Computed values

CaGa2 [P63/mmc] by r2SCAN+rVV10 -> heat of formation -0.61 eV/atom [experiment: formation enthalpy = -116 kJ/mol, or -0.402 eV per atom (give or take 0.05, at 298 K, by liquid-gallium solution calorimetry)]
PaTaO5 [Pbcm] by r2SCAN with independent particles and HSE06's gap -> Abbe number 29.4, spread in the absorption edge across light polarizations 0.10 eV, ion-clamped dielectric constant within the independent-particle approximation (IPA) 4.32, photovoltaic efficiency limit for an absorber thickness of 500 nm 0.0 %, abs. coeff. (589 nm) 0.00 per μm
Ag2 In2 S3 Se1 [C2] by strained cells' stresses (r2SCAN+rVV10) -> longitudinal elastic stiffness given to AMSET 76 GPa
Hf2 N2 Ti1 [C2/m] by r²SCAN -> magnetization M 0.00 μB/atom